Computed values

| Formula | Symmetry | Case | Functional | Remark | CBM effective mass [m0] | experiment |
|---|---|---|---|---|---|---|
| potassium auride oxide (K3AuO) | Pm-3m, #221 | (001)-plane biaxial strain: -1.5%, cell clamped out of plane | PBEsol+D3 | doubtful | 0.29 | - |
| KBiS2 | R-3m | - | LDA | - | 0.22 | - |
| cadmium telluride (CdTe) | - | - | PW91 | - | 0.06 | electron mass 0.11 m_e (zincblende, 300 K) |
| wurtzite ZnS | P63mc | -3% biaxial strain in the (0001) plane, other dimensions held | r2SCAN | - | 0.21 | unstrained ZnS (P63mc): electron mass 0.28 m_e (experimental value quoted from Madelung's 1992 compilation) |
| TiSiC2 | P3m1 | - | GLLB-SC | doubtful | 0.35 | - |
| NaCl-type strontium telluride | - | - | PBEsol | - | 0.33 | - |
| MgZnO2 | P-4m2, #115 | +2% equibiaxial strain in (100) | SCAN | - | 0.28 | - |
| zinc selenide (ZnSe) | - | +1.5% equibiaxial strain in (001) | PBE | - | 0.10 | unstrained ZnSe (zincblende, F-43m): electron mass 0.17 m_e (300 K, density-of-states) |
| cubic boron arsenide | - | - | SCAN | - | 0.29 | - |
| zinc-blende boron phosphide | - | -4.5% equibiaxial strain in (111) | PBEsol | - | 0.34 | unstrained BP (zincblende, F-43m): electron mass 0.67 m_e (300 K) |
| cadmium germanium nitride (CdGeN2) | R-3m, #166 | at the lattice parameters of ZnGeN2 | GLLB-SC | - | 0.20 | - |
| rock-salt barium telluride | - | -1.5% [110] uniaxial strain | LDA | doubtful | 0.29 | - |
| InAl2As3 | P3m1, #156 | - | LAK | - | 0.11 | - |
| zinc-blende beryllium selenide | F-43m, #216 | - | PBE | - | 0.35 | - |
| GaAl2N3 | I4/mmm, #139 | (100)-plane biaxial strain: -2.25%, cell clamped out of plane | PBE | - | 0.47 | - |
| TiSnC2 | P-4m2, #115 | - | PBEsol | - | 0.36 | - |
| wurtzite zinc telluride | P63mc, #186 | external pressure of 1.5 GPa | GLLB-SC | - | 0.11 | ZnTe (F-43m) at ambient pressure: electron mass 0.12 m_e (weighted average over directions) |
| rutile-type silica | - | external pressure of 8 GPa | PBE | - | 0.49 | SiO2 (amorphous): electron mass 0.5 m_e (film, tunnelling effective mass, thermally grown thin oxide, Fowler-Nordheim tunnelling) |
| CuAu-ordered GaAlAs2 | P-4m2 | - | PBE | doubtful | 0.08 | - |
| ScAlN2 | R3m | - | PBE | doubtful | 1.84 | - |
| In3GaP4 | P-43m | - | LAK | - | 0.11 | - |
| GeSiC2 | P-4m2 | -1% uniaxial strain along [001] | revPBE+D3(BJ) | - | 0.29 | - |
| lithium arsenide (Li3As) | P63/mmc, #194 | - | PBE | - | 0.29 | - |
| Mg2SiO4 | Fd-3m | - | BLYP | - | 0.40 | - |
| Ca3NSb | Pm-3m | +1.6% uniaxial strain along [001] | LDA | doubtful: the gap is so narrow that the bands may be inverted | 0.14 | - |
| B2NP | I-42d, #122 | - | vdW-DF-C09 | - | 0.34 | - |
| calcium magnesium metasilicate (CaMgSi2O6) | R-3, #148 | - | PBEsol | - | 0.53 | - |
| Mg3ZnO4 | Pm-3m | - | PBEsol | - | 0.28 | - |
| 2H-SnS2 | P-3m1 | - | PBE+D3(BJ) | - | 0.38 | - |
| MgZn2Te3 | P3m1, #156 | at the lattice parameters of MgCd2Te3 | PBEsol | - | 0.07 | - |
| 2H-LiNbS2 | P63/mmc, #194 | external pressure of 6 GPa | PBEsol | - | 0.49 | - |
| MgZn2Se2Te | P3m1, #156 | - | mBJ | - | 0.23 | - |